Computed values

BEEF-vdW run on C15 RbBi2 finished: formation energy = -0.33 eV per atom
r²SCAN+D3 run on RbTiO(PO4) (Pna21) finished: G (polycrystalline average) = 56.7 GPa, aggregate Young's modulus = 141 GPa, Poisson's ratio (polycrystalline average) = 0.245, elastic tensor component C11 = 172 GPa, elastic tensor component C12 = 45.1 GPa, elastic tensor component C13 = 50.7 GPa
RPBE run on double perovskite Cs2NaFeCl6 (Fm-3m) finished: calculated band gap = 1.04 eV; vs experiment: band gap = 2.07 eV
r²SCAN+rVV10 run on ottemannite Sn2S3 finished: energy of cohesion = 3.76 eV per atom
BEEF-vdW run on C15 GdIr2 finished: cell volume per atom = 18.6 Å3/atom; vs experiment: volume = 17.93 Å³/atom (diffraction)
r²SCAN+D4 run on C15 ScIr2 (Fd-3m, #227) finished: lattice constant a = 7.339 Å; vs experiment: a = 7.346 Å (C15 Cu2Mg type)
HSE06+D3 run on CuSe3Br (Pmna, #53) finished: incompressibility = 29 GPa
PBE run on D022 VPt3 (I4/mmm) finished: formation energy = -0.46 eV per atom; vs experiment: formation enthalpy = -110 kJ/mol (direct synthesis calorimetry at 1473 K)
r²SCAN+rVV10 run on Cs2SnI6 double perovskite finished: cell volume per atom = 43.5 Å3/atom; vs experiment: volume = 43.67 Å³/atom (293 K, diffraction)
vdW-DF3-opt2 run on YbAs (Fm-3m) finished: formation energy = -1.20 eV per atom; vs experiment: formation enthalpy = -61.8 kcal/mol (NaCl structure)
rev-vdW-DF2 run on Ba6SbB3S12 (P21/c, #14) finished: lattice constant a = 12.868 Å, unit-cell parameter b = 21.056 Å, cell parameter along the c axis = 8.356 Å, ∠(a, c) = 101.54 degrees
revPBE+D3 run on Na2WO4 (Fd-3m) finished: static εr = 5.8; vs experiment: static permittivity = 5.8 (ceramic, microwave frequency, cold sintered, over 92% dense)
rVV10 run on Ca3Ga3TaSi2O14 (P321) finished: calculated lowest direct bandgap = 3.86 eV
r²SCAN with its own U and V run on VOCl (Pmmn, #59), at the r2SCAN+U+rVV10 geometry finished: calculated band gap = 3.97 eV; vs experiment: optical gap = 2.1 eV (roughly, at an unstated temperature, by optical absorption, on thin flakes)
SCAN run on sillenite Bi12GeO20 finished: formation energy = -1.22 eV per atom
r²SCAN+rVV10, Reuss's bound, as under hydrostatic pressure run on ReB4 (P63/mmc) finished: incompressibility = 315 GPa